Compound & Space group & System & Functional & Remark & Result & measured \\
\hline
low-temperature Mn4Al11 & - & ε_biax = +2.4% in the (100) plane & PET-OMat-S (machine-learned potential) & - & strain energy per atom 10.13 meV atom⁻¹; half-trace of the in-plane stress tensor (compression negative) 4.936 GPa & - \\
PbCdCl4 & P2/m & - & LDA & - & effective mass of electrons 0.67 m₀ & - \\
ordered W0.5Mo0.5O3 & P4cc & ε_biax = -1% in the (001) plane & PBEsol & doubtful: the result may have an error that comes from the set-up or the analysis & effective mass of electrons 0.26 m₀ & - \\
TiVW2N2 & C2221 & - & PBE & - & calculated VBM–CBM gap 0.00 eV & - \\
ordered Hf0.25Ti0.75O2 & Pmmm & ε_[010] = +0.8%, uniaxial & PBEsol & - & strain energy per atom 0.729 meV atom⁻¹; uniaxial stress (tension positive) 3.083 GPa & - \\
GeTaCSn & P3m1 & under an applied pressure of 6 GPa & PBE & - & density of states within about 0.4 eV of the Fermi energy 0.466 states/eV per atom & - \\
PbSnSe2 & R-3m & - & SevenNet-0 (machine-learned potential) & - & cell volume per atom 29.0 Å3/atom & - \\
GaTe & R3m & - & GW (G0W0 from PBEsol) & - & calculated minimum direct energy gap 1.190 eV & GaTe (P63/mmc): smallest direct gap = 1.45 eV (film, optical transmission) \\
Zn2SeTe & P3m1 & +2% uniaxial strain along [0001] & SevenNet-l3i5 (machine-learned potential) & - & lowest Γ-point phonon frequency excluding acoustic modes (imaginary reported as negative) 48.47 1/cm & - \\
KLaSnTiO6 & F-43m & - & PBEsol & doubtful & mean bond length between the Sn site and its 6 nearest neighbours 2.033 Å & - \\
CdIn2Se4 & I-42m & +1.2% biaxial strain in the (001) plane & TPSS & - & calculated minimum direct energy gap 0.883 eV & unstrained CdIn2Se4 (α, P-42m): smallest direct gap = 1.64 eV (optical absorption) \\
LiBaAs & P-6m2 & -1.2% biaxial strain in the (0001) plane & SevenNet-l3i5 (machine-learned potential) & without LO-TO splitting & highest phonon wavenumber at q = 0 (without LO–TO splitting) 337 1/cm & - \\
orthorhombic perovskite TiFeO3 & - & - & PBEsol & not the ground state & formation enthalpy -2.20 eV atom⁻¹ & TiFeO3 (ilmenite, R-3): formation enthalpy = -1231.9 kJ/mol (298 K, internally consistent dataset, optimised value) \\
BaSnGe3O9 & P-6c2 & under biaxial strain of +3.6% in the (10-10) plane, other dimensions fixed & PBEsol & - & calculated VBM–CBM gap 2.42 eV & - \\
La2Se2HI & Pmm2 & -1% biaxial strain in the (100) plane & PET-OMat-S (machine-learned potential) & - & cell volume per atom 28.4 Å3/atom & - \\
Ga3AlN4 & P3m1 & +1% biaxial strain in the (10-10) plane, other dimensions held & BLYP+D3 & - & direction-averaged hole mass mh (harmonic mean) 0.509 m₀ & - \\
elpasolite Cs2LiLaCl6 & - & under an applied pressure of 4 GPa & HSE06@PBE & - & calculated VBM–CBM gap 6.46 eV & - \\
TiSiO4 & Cmmm & ε_[001] = -1%, uniaxial & MACE-MPA-0 (machine-learned potential) & - & cell volume per atom 9.2 Å3/atom & - \\
WMoO2S2 & P-6m2 & under an applied pressure of 4 GPa & vdW-DF2 & - & density of states within about 0.2 eV of the Fermi energy 0.168 states/eV per atom & - \\
In2AlGaSSe3 & P3m1 & - & PET-OMat-S (machine-learned potential) & doubtful: it includes the strain energy of another functional's geometry & formation enthalpy -0.54 eV atom⁻¹ & - \\
CaPbHf2O6 & P4/mmm & - & TPSS & doubtful: it includes the strain energy of another functional's geometry & formation enthalpy -2.96 eV atom⁻¹ & - \\
SnGeSiN4 & Pm & ε_[100] = +0.5%, uniaxial & PBEsol & - & a 7.988 Å; b 3.123 Å; unit-cell parameter c 8.091 Å; volumetric mass density 5.123 g/cm3; average distance from each atom to its closest neighbor 1.829 Å; shortest Ge–neighbor distance in the first coordination shell 1.813 Å & - \\
ReB2-type RuB2 & P63/mmc & - & rev-vdW-DF2 & - & density of states within about 0.2 eV of the Fermi energy 0.342 states/eV per atom & - \\
ScInN2 & R-3m & +1.5% biaxial strain in the (0001) plane, other dimensions held & PBEsol & - & lowest Γ-point phonon frequency excluding acoustic modes (imaginary reported as negative) 122.6 1/cm & - \\